Formula	Symmetry	Method	Result	experiment
cubic Laves phase Fe2Lu	-	rVV10	Lu spin magnetic moment ms 0.24 Bohr magnetons; Fe spin magnetic moment ms 1.74 Bohr magnetons	ordered moment = 1.69 μB (polycrystal, for Fe, 4.2 K, 57Fe spin-echo NMR)
LuCo3	R-3m	vdW-DF2	Lu spin magnetic moment ms 0.17 Bohr magnetons; Co spin magnetic moment ms 1.51 Bohr magnetons	-